Relaxed structures from a DFT study of interstitial Fe in ZnSe (F-43m)

They can include metastable forms, forms that only their symmetry keeps from distorting, and reference structures, such as a clean host or a free molecule. Many lattices were held, and may come from another functional.

A supercell with the defect (1 Fe, 32 Se and 32 Zn atoms, charge +1, net moment 3 μB), relaxed in r2SCAN:
65
Lattice="0 11.3337 0 -11.3337 0 0 0 0 11.3337" pbc="T T T"
Zn -2.85 2.853 0.023
Zn -0.023 5.68 0.024
Zn -8.495 8.517 0.015
Zn -5.684 11.324 0.016
Zn -8.462 2.917 0.09
Zn -0.088 11.299 0.087
Se -9.915 1.418 1.436
Se -4.257 1.417 1.411
Se -7.047 4.281 1.441
Se -1.422 4.256 1.422
Se -9.914 7.094 1.41
Se -4.247 7.086 1.413
Se -7.083 9.919 1.428
Se -1.441 9.887 1.441
Zn -2.841 0.01 2.841
Zn -8.513 5.673 2.84
Zn -2.84 5.672 2.841
Zn -5.663 8.493 2.835
Zn -5.657 2.823 2.852
Zn -0.023 2.852 2.851
Zn -11.322 8.491 2.851
Zn -8.486 11.316 2.856
Se -4.249 4.253 4.249
Se -7.077 7.074 4.237
Se -1.414 7.086 4.247
Se -4.236 9.913 4.236
Se -7.09 1.425 4.258
Se -1.411 1.417 4.257
Se -9.914 4.248 4.255
Se -9.921 9.927 4.26
Zn -5.631 0.017 5.63
Zn -8.518 8.464 5.634
Zn -8.494 2.847 5.683
Zn -2.851 2.823 5.657
Zn -11.32 5.687 5.656
Zn -5.665 5.667 5.665
Zn -2.835 8.493 5.663
Zn -0.016 11.324 5.684
Se -1.44 4.281 7.047
Se -6.996 9.836 6.996
Se -9.897 1.401 7.126
Se -4.259 1.425 7.09
Se -7.084 4.265 7.084
Se -9.92 7.098 7.092
Se -4.237 7.074 7.078
Se -1.428 9.918 7.083
Zn -8.355 11.193 8.355
Zn -5.683 2.847 8.494
Zn -0.089 2.915 8.459
Zn -8.489 5.686 8.488
Zn -2.839 5.673 8.513
Zn -5.634 8.464 8.518
Zn -0.014 8.517 8.496
Zn -2.856 11.315 8.486
Fe -9.882 1.386 9.881
Se -7.128 1.402 9.898
Se -1.436 1.418 9.914
Se -4.255 4.248 9.913
Se -9.917 4.268 9.916
Se -7.092 7.098 9.92
Se -1.409 7.094 9.914
Se -4.26 9.927 9.921
Se -9.896 9.97 9.897
Zn -5.656 5.686 11.32
Zn -2.851 8.491 11.322

A supercell with the defect (1 Fe, 108 Se and 108 Zn atoms, charge +1, net moment 3 μB), relaxed in r2SCAN:
217
Lattice="0 17.0006 0 -17.0006 0 0 0 0 17.0006" pbc="T T T"
Zn -5.675 0.001 0.001
Zn -8.499 2.835 0
Zn -2.853 2.855 0.023
Zn -5.673 5.672 0.003
Zn -0.021 5.685 0.021
Zn -14.169 8.509 0.002
Zn -8.499 8.503 0
Zn -2.838 8.507 0.004
Zn -11.333 11.333 0.003
Zn -5.673 11.331 -0.001
Zn -0.001 11.334 0.001
Zn -14.155 14.177 0.013
Zn -8.5 14.169 0.003
Zn -11.341 16.989 0.012
Zn -14.127 2.922 0.091
Zn -0.091 16.958 0.091
Se -15.583 1.414 1.436
Se -9.924 1.416 1.408
Se -4.254 1.416 1.418
Se -12.716 4.283 1.45
Se -7.087 4.25 1.415
Se -1.423 4.257 1.423
Se -15.584 7.088 1.417
Se -9.913 7.088 1.418
Se -4.252 7.086 1.415
Se -12.751 9.919 1.417
Se -7.084 9.917 1.416
Se -1.416 9.921 1.416
Se -4.257 12.745 1.42
Se -15.582 12.759 1.409
Se -9.916 12.751 1.416
Se -12.746 15.581 1.428
Se -7.085 15.585 1.417
Se -1.451 15.547 1.451
Zn -8.502 -0.001 2.833
Zn -5.673 2.837 2.837
Zn -8.498 5.67 2.834
Zn -2.846 5.68 2.846
Zn -11.332 8.504 2.834
Zn -5.67 8.502 2.834
Zn -0.004 8.507 2.838
Zn -14.166 11.336 2.833
Zn -8.499 11.332 2.833
Zn -2.836 11.33 2.836
Zn -11.322 14.157 2.846
Zn -5.672 14.165 2.835
Zn -2.855 0.008 2.855
Zn -11.314 2.821 2.855
Zn -0.023 2.855 2.854
Zn -14.179 5.687 2.854
Zn -16.99 14.145 2.857
Zn -14.146 16.979 2.86
Se -7.087 1.417 4.249
Se -7.083 7.084 4.25
Se -15.583 9.921 4.248
Se -9.916 9.917 4.248
Se -7.084 12.749 4.249
Se -12.75 1.419 4.258
Se -1.418 1.416 4.255
Se -4.252 4.25 4.252
Se -15.584 4.251 4.254
Se -9.912 4.253 4.255
Se -12.748 7.088 4.254
Se -1.415 7.086 4.252
Se -4.251 9.916 4.25
Se -1.42 12.745 4.257
Se -12.752 12.751 4.252
Se -15.586 15.583 4.257
Se -9.916 15.587 4.252
Se -4.256 15.58 4.256
Zn -11.329 -0.002 5.674
Zn -5.669 0.002 5.669
Zn -0.001 0.001 5.676
Zn -14.167 2.836 5.675
Zn -8.498 2.834 5.672
Zn -2.838 2.837 5.674
Zn -11.333 5.668 5.67
Zn -5.668 5.669 5.668
Zn -0.003 5.672 5.673
Zn -14.17 8.502 5.668
Zn -8.499 8.501 5.667
Zn -2.835 8.502 5.67
Zn -11.332 11.331 5.665
Zn -5.667 11.333 5.667
Zn 0 11.331 5.672
Zn -14.164 14.163 5.674
Zn -8.497 14.166 5.667
Zn -2.836 14.165 5.672
Se -15.583 1.418 7.086
Se -9.918 1.419 7.087
Se -4.25 1.417 7.087
Se -12.751 4.252 7.086
Se -7.083 4.251 7.083
Se -1.416 4.25 7.087
Se -15.584 7.083 7.086
Se -9.916 7.083 7.082
Se -4.25 7.084 7.083
Se -12.749 9.913 7.078
Se -7.082 9.916 7.082
Se -1.416 9.917 7.084
Se -9.913 12.747 7.078
Se -4.249 12.749 7.084
Se -15.585 12.752 7.086
Se -12.75 15.585 7.086
Se -7.08 15.583 7.08
Se -1.418 15.585 7.085
Zn -14.165 0 8.498
Zn -8.491 0.001 8.491
Zn -2.834 -0.001 8.502
Zn -11.333 2.837 8.5
Zn -5.672 2.834 8.499
Zn 0 2.835 8.499
Zn -14.166 5.669 8.502
Zn -8.498 5.669 8.498
Zn -2.835 5.67 8.498
Zn -11.331 8.5 8.496
Zn -5.667 8.501 8.499
Zn 0 8.503 8.499
Zn -14.169 11.322 8.489
Zn -8.498 11.331 8.497
Zn -2.833 11.332 8.499
Zn -11.328 14.162 8.49
Zn -5.667 14.166 8.498
Zn -0.003 14.169 8.5
Se -12.755 1.419 9.922
Se -7.087 1.419 9.918
Se -1.409 1.416 9.924
Se -15.581 4.244 9.924
Se -9.916 4.251 9.916
Se -4.255 4.253 9.912
Se -12.751 7.087 9.916
Se -7.082 7.083 9.916
Se -1.418 7.088 9.913
Se -15.585 9.92 9.918
Se -9.913 9.913 9.913
Se -4.249 9.917 9.916
Se -12.741 12.732 9.897
Se -7.078 12.747 9.913
Se -1.416 12.751 9.916
Se -15.584 15.59 9.921
Se -9.899 15.575 9.899
Se -4.253 15.587 9.916
Zn -11.29 0.016 11.291
Zn -5.674 -0.002 11.329
Zn -14.153 2.848 11.341
Zn -8.5 2.837 11.333
Zn -2.855 2.821 11.314
Zn -16.988 5.687 11.316
Zn -11.322 5.681 11.322
Zn -5.67 5.668 11.333
Zn -14.165 8.507 11.329
Zn -8.497 8.5 11.331
Zn -2.834 8.504 11.332
Zn -11.329 11.324 11.329
Zn -5.665 11.331 11.332
Zn -0.003 11.333 11.333
Zn -14.183 14.121 11.289
Zn -8.491 14.162 11.328
Zn -2.846 14.156 11.322
Zn -0.011 16.989 11.34
Se -12.746 4.264 12.746
Se -1.449 4.282 12.716
Se -4.254 7.088 12.748
Se -7.078 9.913 12.749
Se -9.898 12.732 12.741
Se -12.663 15.496 12.663
Se -1.427 15.581 12.746
Se -15.564 1.399 12.795
Se -9.922 1.419 12.756
Se -4.257 1.419 12.75
Se -7.085 4.252 12.751
Se -15.586 7.092 12.75
Se -9.916 7.087 12.751
Se -12.75 9.92 12.75
Se -1.417 9.919 12.751
Se -15.586 12.756 12.756
Se -4.252 12.751 12.752
Se -7.087 15.585 12.75
Zn -14.02 16.856 14.02
Zn -0.087 2.92 14.124
Zn -14.146 5.695 14.146
Zn -2.859 16.98 14.146
Zn -8.498 0 14.166
Zn -11.342 2.848 14.153
Zn -5.675 2.836 14.167
Zn -8.502 5.669 14.166
Zn -2.853 5.687 14.179
Zn -11.329 8.507 14.165
Zn -5.668 8.502 14.17
Zn -0.002 8.509 14.169
Zn -14.166 11.332 14.166
Zn -8.489 11.322 14.169
Zn -2.833 11.336 14.166
Zn -11.289 14.122 14.184
Zn -5.674 14.164 14.165
Zn -0.012 14.177 14.155
Fe -15.551 1.382 15.553
Se -12.797 1.4 15.565
Se -7.086 1.418 15.583
Se -1.435 1.414 15.582
Se -9.924 4.243 15.581
Se -15.581 4.269 15.58
Se -4.254 4.251 15.584
Se -12.75 7.092 15.585
Se -7.086 7.083 15.584
Se -1.417 7.088 15.584
Se -15.584 9.921 15.584
Se -9.918 9.92 15.585
Se -4.249 9.921 15.583
Se -12.756 12.756 15.586
Se -7.087 12.753 15.585
Se -1.409 12.759 15.582
Se -15.565 15.632 15.566
Se -9.922 15.591 15.585
Se -4.257 15.584 15.585
Zn -11.316 5.687 16.987
Zn -2.856 14.146 16.99

A supercell with the defect (1 Fe, 32 Se and 32 Zn atoms, charge +1, net moment 3 μB), relaxed in HSE06 with r2SCAN's correction to the forces for the k-mesh:
65
Lattice="0 11.401 0 -11.401 0 0 0 0 11.401" pbc="T T T"
Zn -2.859 2.867 0.017
Zn -0.017 5.71 0.018
Zn -8.545 8.567 0.012
Zn -5.715 11.396 0.011
Zn -8.491 2.945 0.096
Zn -0.101 11.34 0.101
Se -9.972 1.425 1.427
Se -4.279 1.427 1.417
Se -1.427 4.281 1.427
Se -9.973 7.135 1.417
Se -4.274 7.126 1.424
Se -7.122 9.978 1.432
Se -7.083 4.314 1.46
Se -1.462 9.934 1.462
Zn -2.864 0.012 2.863
Zn -5.687 2.836 2.871
Zn -0.017 2.867 2.859
Zn -8.565 5.712 2.863
Zn -2.855 5.703 2.855
Zn -11.388 8.535 2.872
Zn -5.698 8.546 2.851
Zn -8.535 11.385 2.864
Se -7.133 1.431 4.283
Se -1.417 1.427 4.279
Se -9.973 4.271 4.28
Se -4.274 4.278 4.274
Se -7.12 7.119 4.266
Se -1.424 7.126 4.274
Se -9.978 9.988 4.282
Se -4.265 9.972 4.265
Zn -5.668 0.017 5.668
Zn -2.871 2.836 5.687
Zn -8.544 2.862 5.716
Zn -11.388 5.719 5.688
Zn -5.698 5.701 5.698
Zn -8.57 8.518 5.669
Zn -2.851 8.546 5.698
Zn -0.012 11.396 5.715
Se -7.045 9.898 7.045
Se -4.282 1.431 7.134
Se -7.124 4.287 7.124
Se -1.46 4.314 7.083
Se -9.979 7.137 7.134
Se -4.265 7.119 7.12
Se -1.431 9.978 7.122
Se -9.96 1.414 7.173
Zn -8.411 11.264 8.411
Zn -5.717 2.862 8.544
Zn -0.095 2.945 8.49
Zn -8.537 5.715 8.537
Zn -0.012 8.567 8.546
Zn -2.864 11.385 8.535
Zn -2.863 5.712 8.565
Zn -5.669 8.518 8.57
Fe -9.96 1.405 9.959
Se -7.174 1.414 9.961
Se -1.426 1.426 9.972
Se -9.973 4.28 9.973
Se -4.28 4.271 9.973
Se -7.134 7.137 9.979
Se -1.417 7.134 9.973
Se -9.961 10.031 9.962
Se -4.282 9.988 9.978
Zn -5.688 5.719 11.388
Zn -2.872 8.535 11.388

A supercell with the defect (1 Fe, 32 Se and 32 Zn atoms, charge +1, net moment 3 μB), relaxed in PBEsol with r2SCAN's correction to the forces for the k-mesh:
65
Lattice="0 11.2805 0 -11.2805 0 0 0 0 11.2805" pbc="T T T"
Zn -2.832 2.839 0.019
Zn -0.021 5.653 0.022
Zn -8.457 8.483 0.013
Zn -5.665 11.276 0.012
Zn -8.43 2.902 0.084
Zn -0.083 11.247 0.083
Se -9.867 1.41 1.422
Se -4.237 1.411 1.4
Se -1.415 4.238 1.415
Se -7.013 4.258 1.431
Se -9.866 7.061 1.402
Se -4.227 7.052 1.407
Se -1.434 9.838 1.433
Se -7.048 9.873 1.423
Zn -2.825 0.013 2.824
Zn -5.632 2.807 2.837
Zn -0.02 2.839 2.832
Zn -8.473 5.642 2.825
Zn -2.827 5.645 2.828
Zn -11.268 8.451 2.839
Zn -5.635 8.454 2.822
Zn -8.446 11.264 2.84
Se -7.061 1.42 4.241
Se -1.401 1.411 4.237
Se -9.866 4.225 4.237
Se -4.229 4.231 4.229
Se -7.044 7.039 4.215
Se -1.407 7.052 4.227
Se -9.875 9.884 4.242
Se -4.215 9.869 4.215
Zn -5.604 0.023 5.604
Zn -2.837 2.807 5.632
Zn -5.637 5.64 5.637
Zn -11.266 5.658 5.631
Zn -8.48 8.424 5.605
Zn -2.822 8.454 5.635
Zn -8.459 2.83 5.667
Zn -0.013 11.276 5.665
Se -1.431 4.259 7.013
Se -4.215 7.039 7.043
Se -6.958 9.786 6.958
Se -1.423 9.872 7.049
Se -9.851 1.392 7.113
Se -4.24 1.42 7.061
Se -7.051 4.247 7.051
Se -9.875 7.066 7.06
Zn -8.316 11.133 8.317
Zn -0.083 2.903 8.43
Zn -8.449 5.66 8.449
Zn -2.84 11.264 8.446
Zn -5.667 2.83 8.459
Zn -2.825 5.643 8.473
Zn -5.605 8.424 8.479
Zn -0.013 8.483 8.458
Fe -9.834 1.368 9.832
Se -9.849 9.934 9.849
Se -7.113 1.392 9.851
Se -1.421 1.411 9.867
Se -9.869 4.246 9.87
Se -4.237 4.225 9.866
Se -7.06 7.066 9.875
Se -1.402 7.061 9.866
Se -4.242 9.884 9.875
Zn -5.631 5.658 11.266
Zn -2.839 8.451 11.268
